chalcopyrite silver indium telluride; PET-OMAD-S (machine-learned potential) (remark: without LO-TO splitting); top zone-centre optical mode: 166 cm⁻¹ [experiment: highest zone-centre phonon = 168 cm⁻¹ (far-infrared reflectivity)]
CsCl-type MgSc; PET-OMAD-S (machine-learned potential) (remark: without LO-TO splitting); top zone-centre optical mode: 258 cm⁻¹